DFT results

Pb2Cd4SSe5 in #156 | B3PW91 | calculated direct band gap 2.265 eV
Cs2UO4 in #65, uniaxial [100] strain of +3% | DD-r²SCANH | calculated direct band gap 5.972 eV
SOCl2 in P21/c, at 4 GPa | r²SCAN+D3(BJ) | calculated direct band gap 3.756 eV
B5AlP5As in #156 | GFN1-xTB (tight binding) | calculated direct band gap 0.831 eV
Ba2OTe in #129, -1% isotropic strain within the (001) plane | SCAN0 | calculated direct band gap 3.532 eV | median of the optical transition energies 7.427 eV [expt.: unstrained Ba2OTe (P4/nmm): band gap 2.93 eV (single crystal, optical absorption edge)]
CaSn2S3 in #164, under 4.5 GPa pressure | DFT-LDA | calculated direct band gap 0.242 eV
Pb2Cd3SeTe4 in #8 | HSE | calculated direct band gap 1.940 eV
PS3F in #7, (100) in-plane biaxial strain of +3.6%, no out-of-plane cell relaxation | revPBE0 | calculated direct band gap 4.264 eV
C4H6N4O4 in #148 | PBEsol+D3 | calculated direct band gap 2.462 eV
BaYBS4 in C2/m | HSE | calculated direct band gap 2.548 eV
CuInSnTeSe3 in #1, uniaxial [010] strain of +1.2% | HSE | calculated direct band gap 1.256 eV | strain energy per atom 0.326 meV atom⁻¹ | tension-positive uniaxial stress 0.330 GPa
CdGa4P4S in R3m, -0.75% biaxial strain in the (10-10) plane | BEEF-vdW | calculated direct band gap 1.556 eV